DFT results

* AlB2-type TiB2 (P6/mmm), +3.6% uniaxial strain along [11-20]: HSE06 volume per atom 9 A^3/atom; vs measured: unstrained TiB2 (P6/mmm): volume 8.55 Å³/atom (diffraction)
* Y$_3$Si (Pm$\bar{3}$m, cubic): r2SCAN volume per atom 25 A^3/atom
* C$_3$H$_5$N$_9$ (P$\bar{1}$, triclinic): rVV10 volume per atom 10 A^3/atom; vs measured: volume 9.92 Å³/atom (150 K, diffraction)
* Ta3N5 (Cmcm), -3% uniaxial strain along [100]: PBEsol volume per atom 13 A^3/atom; vs measured: unstrained Ta3N5 (Cmcm): volume 12.82 Å³/atom (diffraction)
* Cu$_4$LiAl (C2/m, monoclinic): PET-OMat-S (machine-learned potential) volume per atom 12 A^3/atom
* HfCoGe (Pnma, orthorhombic): BEEF-vdW volume per atom 15 A^3/atom
* NpS (neptunium monosulfide) (Fm$\bar{3}$m, cubic), +1.6% biaxial strain in the (001) plane: HSE06 (remark: doubtful: the cells may be in different spin or electronic states, so their differences needn't come from the stated change) volume per atom 22 A^3/atom
* Hf2Zr4FeSn2 (Amm2): MS-PBEl volume per atom 21 A^3/atom